Computed values

orthorhombic HfGeO4 in Pmn21, under biaxial strain of +1.6% in the (001) plane by PET-MAD-S 1.6 (machine-learned potential) → atomic volume 18 Å^3/atom; vs experimental value: unstrained HfGeO4 (I41/a): volume = 10.34 Å³/atom (diffraction)
VSnSe4 in P3m1, -3% biaxial strain in the (0001) plane by PBE+D3(BJ) → out-of-plane strain normal to (0001) 3.293 %
monoclinic MnHg2Te3 in Cm by optB86b-vdW+U → maximum spin magnetic moment on a single atom 4.415 Bohr magnetons
orthorhombic In2B in Pnnm by PBE → volumetric mass density 6.772 g/cc, mean NN distance 2.445 Å, lattice constant a 5.246 Å, unit cell dimension b 5.934 Å, lattice parameter c 3.787 Å, ⟨dNN⟩ (In site, 3-fold coordination) 2.473 Å
tetragonal Zr3Si5C8 in P-4 by LDA → lattice constant a 4.646 Å, lattice parameter c 8.943 Å, volumetric mass density 4.388 g/cc, mean NN distance 1.939 Å, shortest center-to-vertex distance in the C coordination polyhedron 1.883 Å, maximum distance from C to its first-shell neighbors 2.148 Å
TiPtSe4 in P-3m1 by rev-vdW-DF2 → atomic volume 22 Å^3/atom
monoclinic V3CrP3 in C2/m by PBE → formation energy per atom -0.8 eV/atom
tetragonal Hf3ZrO8 in P-42m by LDA → electron band mass 0.82 m_0
Sc3InN4 in C2/m by SevenNet-0 (machine-learned potential) → atomic volume 12 Å^3/atom
InGaSe2, two-dimensional (2D) nanosheet by PBEsol (remark: doubtful) → E_vac − E_CBM 4.4 eV
orthorhombic BiAlO3 in Pmm2, pressure: 3 GPa by LAK → calculated electronic band gap 0.0 eV
brookite (TiO2), under biaxial strain of -1.5% in the (001) plane by PBE → maximum distance from Ti to its first-shell neighbors 2.094 Å, out-of-plane strain normal to (001) 1.516 %